Simulation summary

When Zn2Te3O8 in C2/c is calculated with r2SCAN+D4, the E_f is -1.3 eV/atom. In the lab, Zn2Te3O8 (C2/c) shows a formation enthalpy of -1722 kJ/mol (powder, 298.15 K, acid-solution calorimetry in 5 N HCl).
We ran PBEsol on strontium magnesium fluoride in P21 and found that its E_f is -3.7 eV/atom.